r2SCAN+rVV10 predicts that BaSi2 [R-3m] has a mean atomic volume of 28 Å^3/atom. As measured, BaSi2 (P-3m1) has a volume of 25.20 Å³/atom (diffraction). DFT (r2SCAN) gives Sr3CaSb2O [Immm] a mean atomic volume of 29 Å^3/atom. DFT (r2SCAN) gives NaNbMoO6 [P2_1] a mean atomic volume of 13 Å^3/atom. DFT (r2SCAN) gives CsKCd3O4 [Cm] a mean atomic volume of 19 Å^3/atom. r2SCAN+rVV10 predicts that Hf3Nb2Ge3C [P63/mcm] has a mean atomic volume of 16 Å^3/atom. DFT (r2SCAN) predicts that Li5P2 [R-3m] has a mean atomic volume of 15 Å^3/atom. r2SCAN+rVV10 predicts that Sc2Ru6C [Fm-3m] has a mean atomic volume of 14 Å^3/atom. DFT (r2SCAN) gives alpha-LiMgP a mean atomic volume of 18 Å^3/atom.